Simulation summary

We ran DFT-PBEsol on rhombohedral Au1 In1 La1 Pd1 (R3m, no. 160) and found that its bulk modulus B0 is 81 GPa.

When rock-salt MgSe (Fm-3m, no. 225) is calculated with PET-OMat-S (machine-learned potential), the bulk modulus B0 is 63 GPa. Experimentally, it has a bulk modulus of 62.8 GPa (powder, energy-dispersive X-ray diffraction under pressure).